Computed values

## rhombohedral ordered Sn₀.₆Ge₀.₄ (space group R3̄m, rhombohedral)
LDA (VWN) results
density of states within about 0.2 eV of the Fermi level: 0.542 states/eV per atom

## rhombohedral Hg1 Ni1 O2 (space group R3̄m, rhombohedral)
BLYP results
density of states within about 0.2 eV of the Fermi level: 0.524 states/eV per atom
mean Fermi velocity: 2.925 10⁵ m/s

## hexagonal F1 Mg2 Mo1 N2 (space group P6̄m2, hexagonal)
DFT (PBEsol) results
energy of formation: -1.24 eV/atom

## hexagonal C2 Sb1 V1 (space group P6₃mc, hexagonal)
hybrid DFT (HSE06) results
computed band gap: 0.41 eV

## BaSrZr2O6 (space group P4/mmm), +3% biaxial strain in the (001) plane
TPSS results
mean electron mass: 0.52 m_e

## monoclinic Nb1 O10 Sb1 Ta2 (space group Pm, monoclinic)
DFT (PBE) results
mean electron mass: 0.70 m_e

## cubic perovskite PbSnO3 (space group Pm-3m), at 2 GPa
DFT (PBEsol) results
computed smallest direct gap: 2.771 eV
expt.: PbSnO3 (Fd-3m) at ambient pressure: band gap = 2.8 eV (powder, UV-vis diffuse reflectance)

## tetragonal ordered Cd₀.₅Zn₀.₅Se (space group P4̄m2, tetragonal)
PET-OMAD-S+D3(BJ) (machine-learned potential) results
volume: 24.3 Å³/atom

## TiMo2 (space group Fmmm)
PW91 results
computed band gap: 0.00 eV

## orthorhombic ordered Hf₀.₅Ti₀.₅Si (space group Pmn2₁, orthorhombic), (001) biaxial strain, ε_∥ = -2.25%, ε_⊥ = 0
PET-OMAD-S (machine-learned potential) results
energy relative to the unstrained cell: 18.28 meV/atom
mean in-plane stress, positive in tension: -8.805 GPa

## Bi5SbSeTe8, sheet, +1.5% uniaxial strain along a shortest lattice vector
DFT (PBEsol) results
electron affinity: 4.63 eV

## MnCoO3 (space group R-3)
DFT (PBE) results
volume: 9.6 Å³/atom

## cubic Al1 Cu1 Ga1 (space group F4̄3m, cubic)
DFT (PBEsol) results
lowest optical phonon at the zone centre (negative if imaginary): 193.5 cm⁻¹

## InI (space group Cmcm), -0.8% uniaxial strain along [010]
DFT (r2SCAN) results
volume: 37.7 Å³/atom
expt.: unstrained InI (Cmcm): volume = 37.35 Å³/atom (diffraction)

## chalcopyrite CuGaSe₂, +1% strain applied along the [001] axis
hybrid DFT (HSE06) results
computed band gap: 1.36 eV
expt.: unstrained CuGaSe2 (chalcopyrite, I-42d): band gap = 1.7 eV (298 K)

## C, sheet, +1% uniaxial strain in its plane, at right angles to a shortest lattice vector, other dimensions held
PW91 results
lowest optical phonon at the zone centre (negative if imaginary): 815.2 cm⁻¹